Calculated properties

crystal	symmetry	theory	remark	result	observed
layered hexagonal AlN	P63/mmc	rev-vdW-DF2	-	volume per atom 9.9 Å^3/atom	AlN (P63mc): volume 10.43 Å³/atom (diffraction)
NbZr3O8	Pmmm	MACE-MPA-0 (machine-learned potential)	without LO-TO splitting	maximum zone-center phonon frequency (no LO-TO splitting) 637 1/cm	-